formula; symmetry; case; theory; computed energy gap [eV]; experimental value
C4O6; P21/c; P = 2 GPa; HSE06+D3(BJ); 5.3; -
MgIn2SnN4; I-42m; at the lattice parameters of MgGa2SnN4; evGW0@r²SCAN; 1.9; -
RbCdAs; P4/nmm; on the lattice of KCdAs; GW (G0W0 from HSE06); 1.2; -
LaCo2B2; I4/mmm; -; r²SCAN+SOC; 0.0; band gap = 0 eV (metallic, no gap)
NaBC; P63/mmc; +3% biaxial strain in the (0001) plane, other dimensions held; r²SCANh; 2.0; -
NbNiSi; I4/mmm; at the lattice parameters of ZrNiSi; HSEsol+SOC; 0.0; -
Cs2RbAlCl6; Fm-3m; -; HSE06; 6.1; -
SbN9; R-3; P = 6 GPa; LDA; 2.2; -
ScGeSbTe4; R3m; biaxially strained by +3% in the (0001) plane, cell otherwise fixed; LDA; 0.0; -
C3IN; P21/m; -; LDA; 3.1; -
SiGeS3Se; P1; -; r²SCAN; 2.3; -
Ba2SnF6; Immm; -; HSE06; 5.1; -
NaLiIn2Te4; I-4; -; HSE06; 2.2; -
scandium aluminate; R3c; -; CAM-B3LYP+SOC; 9.9; -
Pb2Sb2O4BrCl; Amm2; -; LAK; 2.5; -
Fe4Al3; I4/mmm; +3% uniaxial deformation along [001]; PBEsol+DMFT; 0.0; -